| Crystal | Space group | System | measured | Method | Remark | Result |
|---|---|---|---|---|---|---|
| ilmenite CdO₃Ti | - | - | - | PBEsol+U | doubtful | hole mass (harmonic mean over directions) 1.659 m_e |
| BaCaHf₂O₆ | I4̄2m, no. 121 | - | - | r2SCAN+rVV10 | doubtful: it includes the strain energy of another functional's geometry | energy of formation -3.8 eV/atom |
| CaNiSb | I4₁md, no. 109 | - | - | PBE | - | largest spin moment on one atom 0.000 μB |
| C₂Hf₅N₃ | R3̄m, no. 166 | biaxial ε∥ = +2.4%, (0001) plane | - | LAK | - | density of states within about 0.2 eV of the Fermi level 0.217 states/eV per atom |
| BiCl₄Cu | C2/m, no. 12 | - | - | PBE+D3(BJ) | - | volume 25 Å³/atom |
| ReS₃TeV | P3m1, no. 156 | - | - | PBE+D3(BJ) | - | density 6.796 g/cm³; mean distance to the nearest neighbour 2.419 Å; lattice constant a 3.290 Å; lattice constant c 12.02 Å; mean distance from the V site to its 6 nearest neighbours 2.503 Å |
| BiCa₆N₂Si | Fm3̄m, no. 225 | - | - | SCAN | - | energy of formation -1.0 eV/atom |
| cubic Mg₂Si | - | - | Debye temperature 578 K (from elastic constants, from measured elastic constants) | PBEsol | - | longitudinal speed of sound in a polycrystal 7.666 km/s; transverse speed of sound in a polycrystal 4.796 km/s; elastic Debye temperature 569.3 K |
| VWO5 | Pmn21 | - | - | PBE | doubtful | largest spin moment on one atom 0.791 μB |
| Ni₂PdPt | I4/mmm, no. 139 | - | - | PBE | - | calculated band gap 0.0 eV |
| MoSeTe | P3̄m1, no. 164 | biaxial ε∥ = +2.4%, (0001) plane | - | PBE0@PBE | - | calculated smallest direct gap 2.204 eV |
| Al₃Cu₃Ni | Cm, no. 8 | -2.25% strain applied along the [010] axis | - | PBEsol | - | volume 12 Å³/atom |